Computed values

formula	symmetry	system	method	remark	result	experiment
ordered Si0.125Ge0.875	P-4m2	-3% axial strain in the [110] direction	Tersoff (force field)	-	strain energy per atom 7.196 meV/atom; stress along the uniaxial loading direction (positive for tension) -3.381 GPa	-
wurtzite AlN	P63mc	-	AM05	-	V/N 10 Å³/atom	volume 10.43 Å³/atom (diffraction)
titanite-type CaGe2O5	C2/c	-	SevenNet-0 (machine-learned potential)	-	V/N 12 Å³/atom	CaGe2O5 (P1): volume 11.28 Å³/atom (diffraction)
HfAuIn	F-43m	-	RPA@r2SCAN	-	heat of formation -0.4 eV per atom	-
Rb2TeBr3Cl3	Cm	-	rev-vdW-DF2	doubtful: it includes the strain energy of another functional's geometry	heat of formation -1.4 eV per atom	-
Y2Se2Te	Immm	-	PET-OMAD-S (machine-learned potential)	-	heat of formation -1.7 eV per atom	-
Be4CdS5	I-4m2	-	PBEsol	-	harmonic average of the effective mass of holes over crystal directions 0.605 m0; polycrystalline shear modulus in the Voigt-Reuss-Hill approximation 47.87 GPa; Hill-averaged Young's modulus 121.7 GPa; second-order elastic constant C11 161.2 GPa; second-order elastic constant C12 32.23 GPa	-
gallium(I) chloride (GaCl)	C2/m	+2.4% [100]/[010] shear strain	rVV10	doubtful: it relaxed to a cell whose proportions differ from the given one's by over 8%	lowest optical-branch frequency at the BZ center (negative for an imaginary mode) 50.51 cm^-1	-